Simulation summary

GeSe$_{2}$ (P3$_{2}$21); LDA; atomic volume 25.0 Å^3/atom
InNbO$_{2}$Te$_{2}$ (P2$_{1}$); PBEsol; atomic volume 20.6 Å^3/atom
TiSiO$_{4}$ (Cmmm); PBEsol+U; atomic volume 9.2 Å^3/atom
PtNiO$_{2}$ (R$\bar{3}$m); SevenNet-l3i5 (machine-learned potential) (remark: not the ground state); atomic volume 11.3 Å^3/atom
InGaTe2 (P-6m2); optB88-vdW; atomic volume 34.0 Å^3/atom
Pb$_{2}$CdSeTe$_{2}$ (I4mm), +2% biaxial strain in the (001) plane; r2SCAN; atomic volume 31.9 Å^3/atom
ordered GaTe$_{0.5}$Se$_{0.5}$ (P$\bar{6}$m2), at 3 GPa; PBE+D3(BJ); atomic volume 25.1 Å^3/atom
AlInGa2Sb4 (P-4m2), -1% biaxial strain in the (100) plane; PBE; atomic volume 31.3 Å^3/atom
HfZrTiGeO$_{8}$ (I$\bar{4}$), -1.5% uniaxial strain along [001]; PET-MAD-S 1.6 (machine-learned potential); atomic volume 10.4 Å^3/atom
CoNiAl2 (P21), -3% uniaxial strain along [100]; PBEsol; atomic volume 11.7 Å^3/atom
ZrNbP (Pnma), -1.2% biaxial strain in the (001) plane; PBEsol; atomic volume 16.3 Å^3/atom; vs experimental value: unstrained ZrNbP (Pnma): volume = 17.08 Å³/atom (diffraction)
Rb2Cs2Se3S3 (Cm); PET-MAD-S 1.6 (machine-learned potential); atomic volume 34.5 Å^3/atom
AuAl$_{2}$Bi$_{2}$ (C2/c), +0.5% uniaxial strain along [001]; PBEsol; atomic volume 23.5 Å^3/atom
HfSi (Cmmm); r2SCAN; atomic volume 17.5 Å^3/atom; vs experimental value: HfSi (Pnma): volume = 16.97 Å³/atom (diffraction)
Sn$_{2}$CTe$_{6}$ (C222), at 3 GPa; PBE; atomic volume 39.0 Å^3/atom
K2CoMnF7 (Imma); PBE+U; atomic volume 15.4 Å^3/atom